Calculated properties

LaAgAu (P-6m2) / PBE / cell volume per atom: 24.8 A^3/atom
HfTiO4 (P-4m2) / r2SCAN / enthalpy of formation: -3.52 eV per atom; vs measured: HfTiO4 (orthorhombic alpha-PbO2 type, disordered, Pbcn): formation enthalpy = -2034 kJ/mol, or -3.513 eV/atom (powder, 298 K, oxide-melt solution calorimetry with tabulated oxide enthalpies)
Ga4B2N3P3 (P3m1) / LDA / density of states N(E) averaged over approximately E_F ± 0.4 eV: 0.147 states/eV per atom
spinel CdGa2O4 (Fd-3m) / SCAN / calculated minimum direct energy gap: 2.034 eV; vs measured: band gap = 3.5 eV (powder, diffuse reflectance)
RuNiGe4 (R-3m) / r2SCAN / density of states N(E) averaged over approximately E_F ± 0.2 eV: 0.425 states/eV per atom
Mg2ZnO3 (P-3m1), (11-20) in-plane biaxial strain of +1% / SCAN / hole effective mass m_h* harmonically averaged over directions: 1.099 m_e
Ti9Nb (P-6m2) / PET-MAD-S 1.6 (machine-learned potential) / lowest zone-centre optic mode frequency (negative when imaginary): -49.13 1/cm
ZrSiC2 (P63mc) / PBE / cell volume per atom: 13.5 A^3/atom
NbCl4 (C2/m) / PBE+D3(BJ) / minimum first-shell distance around Cl: 2.308 Å / longest Cl bond length in the first coordination shell: 2.532 Å
alpha-cristobalite SiO2, (100) in-plane biaxial strain of +1% / Tersoff (force field) / energy difference ΔE with respect to the unstrained lattice: 0.597 meV atom⁻¹ / direction-averaged in-plane stress σ_ip (positive for tension): 0.699 GPa
ScBN2 (P3m1) / HSE06 / calculated minimum direct energy gap: 3.328 eV
VSi4C5 (Imm2) / r2SCAN / calculated energy gap: 0.00 eV
beta-Mg2P2O7 / PBE+D3(BJ) / calculated minimum direct energy gap: 5.712 eV
CrMnPGe (Cm), -3% uniaxial strain along [100] / PBEsol (remark: doubtful) / density of states N(E) averaged over approximately E_F ± 0.4 eV: 0.743 states/eV per atom / largest atomic spin magnetic moment: 1.453 Bohr magnetons / energy difference ΔE with respect to the unstrained lattice: 6.932 meV atom⁻¹ / longitudinal stress in uniaxial tension (+) or compression (−): -6.047 GPa
TiMoC (P3m1) / rev-vdW-DF2 / cell volume per atom: 12.5 A^3/atom
hcp Tc (P63/mmc), -1.2% uniaxial strain along [1-100] / r2SCAN / density of states N(E) averaged over approximately E_F ± 0.2 eV: 0.936 states/eV per atom / Fermi velocity averaged over the Fermi surface: 5.310 10⁵ m/s / energy difference ΔE with respect to the unstrained lattice: 2.244 meV atom⁻¹ / longitudinal stress in uniaxial tension (+) or compression (−): -4.031 GPa